C8H24Cl2AuN4O8 [P-1] | r2SCAN+D3(BJ) | volume: 9 Å³/atom
ZrNbHg6 [No. 38] | DFT (PBEsol) | volume: 20 Å³/atom
CsRbPdSi2 [No. 156] | HSE12 | volume: 44 Å³/atom
CaTaNO2 [No. 140] | PET-OMat-S (machine-learned potential) | volume: 12 Å³/atom
Y2Ag2Cd3 [No. 12] | r2SCAN+rVV10 | volume: 22 Å³/atom
BaPbTi2O6 [Amm2], +1.6% uniaxial strain along [010] | PET-OMAD-S (machine-learned potential) | volume: 13 Å³/atom
RuCu3Ga5 [I-4m2], at 10 GPa | DFT (r2SCAN) | volume: 14 Å³/atom
Ru7Pt [No. 42] | DFT (PBEsol) | volume: 14 Å³/atom
MnFePtNi [No. 47] | DFT (PBEsol) | volume: 12 Å³/atom
CuAl2O4 spinel, uniaxial strain ε = +1% along [001] | CHGNet 0.3.0 (machine-learned potential) | volume: 10 Å³/atom; vs experiment: unstrained CuAl2O4 (Fd-3m): volume 9.33 Å³/atom (diffraction)
Co2Ag2Ir3 [No. 8] | SevenNet-0 (machine-learned potential) (remark: doubtful: it relaxed to a cell whose proportions differ from the given one's by over 8%) | volume: 15 Å³/atom
LaAlTiO5 [C2/c], +1.5% biaxial strain in the (001) plane | PET-MAD-S 1.6 (machine-learned potential) | volume: 13 Å³/atom
Ge2N2O [Cmc21], -1.5% uniaxial strain along [100] | PET-MAD-S 1.6 (machine-learned potential) | volume: 14 Å³/atom; vs experiment: unstrained Ge2N2O (Cmc21): volume 13.68 Å³/atom (diffraction)
Si3C2Sn [No. 156], under an applied pressure of 12 GPa | hybrid DFT (HSE06) | volume: 14 Å³/atom
Cu2CoPbSe4 [No. 121] | DFT (r2SCAN) | volume: 23 Å³/atom
Sn5Pb4Si3 [No. 156], (11-20)-plane biaxial strain: -1.5% | DFT (r2SCAN) | volume: 32 Å³/atom
MgSn4N5 [Immm] | PET-MAD-S 1.6 (machine-learned potential) | volume: 13 Å³/atom
LuAu2 [No. 191], uniaxial strain ε = +3.6% along [0001] | hybrid DFT (HSE06) | volume: 22 Å³/atom
Cu2GeSTe2 [No. 44] | hybrid DFT (HSE06) | volume: 24 Å³/atom
Pb5SnS5Se [No. 6], uniaxial strain ε = -1% along [100] | DFT (r2SCAN) | volume: 27 Å³/atom
Sn2MnReO6 [No. 225] | DFT (r2SCAN) (remark: doubtful) | volume: 13 Å³/atom
Pb3SnTe4 [No. 12], (001)-plane biaxial strain: +0.5% | DFT (PBEsol) | volume: 33 Å³/atom
CdNb2O6 [No. 12] | PET-OMAD-S (machine-learned potential) | volume: 13 Å³/atom
Ni6Al5Ge [No. 65] | hybrid DFT (HSE06) | volume: 12 Å³/atom
Ta2B [No. 140] | DFT (r2SCAN) | volume: 14 Å³/atom; vs experiment: volume 13.56 Å³/atom (diffraction)
ZrNi2Cu [No. 139] | MS0 | volume: 13 Å³/atom
Mn3P [Cmcm] | MACE-MPA-0 (machine-learned potential) | volume: 12 Å³/atom; vs experiment: Mn3P (I-4): volume 12.13 Å³/atom (diffraction)
Hg2Mg5S4Se3 [No. 160], (11-20)-plane biaxial strain: +4.5% | DFT (PBEsol) | volume: 26 Å³/atom
CdZnGe2As4 [I-4], +0.8% uniaxial strain along [001] | DFT (PBEsol) | volume: 24 Å³/atom
Sr6AlInO2 [No. 225], (001)-plane biaxial strain: -1.5% | PET-MAD-S 1.6 (machine-learned potential) | volume: 28 Å³/atom
K2GeClBr5 [I4mm] | PET-OMat-S (machine-learned potential) | volume: 33 Å³/atom
LiAgC2 [P-6m2] | WC | volume: 16 Å³/atom